Calculated properties

[r²SCAN] YHfPt6 intermetallic (R-3m, no. 166): volume = 16.6 Å³ per atom
[r²SCAN+rVV10] millerite (NiS): volume = 13.4 Å³ per atom; vs measured: volume = 14.02 Å³/atom (diffraction)
[r²SCAN+U] copper magnesium vanadium oxide CuMgV2O6 (Amm2, no. 38): volume = 13.8 Å³ per atom
[r²SCAN] magnesium titanium oxide Mg3TiO5 (P63/mmc, no. 194): volume = 10.4 Å³ per atom
[r²SCAN] NiCu6Sn intermetallic (P4/nmm, no. 129): volume = 12.5 Å³ per atom
[r²SCAN] manganese carbide Mn7C (Cmcm, no. 63): volume = 13.2 Å³ per atom
[r²SCAN] layered perovskite Sr2RuO4: volume = 13.7 Å³ per atom; vs measured: volume = 13.75 Å³/atom (diffraction)
[r²SCAN] silver titanium niobium oxide AgTiNbO5 (P21/c, no. 14): volume = 13.6 Å³ per atom
[r²SCAN] aluminum hafnium nitride Al2Hf3N5 (R3m, no. 160): volume = 11.8 Å³ per atom
[r²SCAN+rVV10] Cu2CTe3 (P21/m, no. 11): volume = 22.4 Å³ per atom
[r²SCAN+U] Sr2CoPdO4 (Pmn21): volume = 14.1 Å³ per atom
[r²SCAN] ordered W0.8Mo0.2 (I4/m, no. 87): volume = 15.8 Å³ per atom